First-principles data

## LuAg2 (No. 139)
optB88-vdW results
volume: 20.4 Å³/atom

## defect chalcopyrite zinc indium telluride
MS2 results
lattice constant a: 6.155 Å
lattice constant c: 12.391 Å
experimental value: a = 6.11, c = 12.22 Å

## epsilon-tellurium(IV) iodide
r²SCAN results
formation energy: -0.14 eV/atom
experimental value: TeI4 (phase not stated): formation enthalpy -41.1 kJ/mol (average from literature data)

## L12 Pd3Sn (Pm-3m)
r2SCAN+rVV10 results
cohesive energy: 4.73 eV per atom

## ScAg2 (No. 139)
HSE results
lattice constant a: 3.561 Å
lattice constant c: 8.929 Å
experimental value: a = 3.519, c = 8.992 Å (MoSi2 type)

## 2H-WSe2 (P63/mmc)
HSE results
highest phonon at Γ with LO-TO splitting: 319 cm⁻¹

## Bi2I4O13 (No. 19)
LDA results
formation energy: -0.89 eV/atom

## aluminium triiodide (No. 14)
r²SCAN results
theoretical band gap: 3.62 eV

## La4FeSb2Se10 (No. 57)
r2SCAN+D3 results
remark: D3 may have made this false
theoretical least direct gap: 0.35 eV

## B27-titanium monoboride
LAK results
formation energy: -0.87 eV/atom
experimental value: formation enthalpy -160 kJ/mol (298 K)

## HT-lithium cobalt dioxide
GGA-PBEsol results
lattice constant a: 2.816 Å
lattice constant c: 13.799 Å
experimental value: a = 2.815, c = 14.049 Å (layered rhombohedral R-3m, powder, 300 K, hexagonal setting, X-ray diffraction)

## stibnite Sb2S3 (Pnma)
OFR2 results
formation energy: -0.28 eV/atom
experimental value: formation enthalpy -141.8 kJ/mol (298 K)

## scheelite-type calcium wolframate, on the r2SCAN structure
r2SCAN with independent particles and HSE06's gap, at 589 nm results
refractive index: 2.01
birefringence: 0.0458
experimental value: refractive index 1.92 (at 430 nm), size of the birefringence 0.016 (scheelite, at 589 nm, natural)

## Cs2AgBiCl6 double perovskite (Fm-3m), on the r2SCAN+rVV10 structure
B3LYP results
theoretical least direct gap: 4.18 eV

## O'3-sodium nickel dioxide
vdW-DF-cx results
spin moment of Ni: 0.69 μB
experimental value: ordered moment 1 μB (monoclinic Jahn-Teller distorted layered structure, powder, for Ni, neutron diffraction)

## Ba2TbNbO6 (I4/m)
r²SCAN results
lattice constant a: 5.975 Å
lattice constant c: 8.518 Å
experimental value: a = 5.984, c = 8.482 Å (diffraction)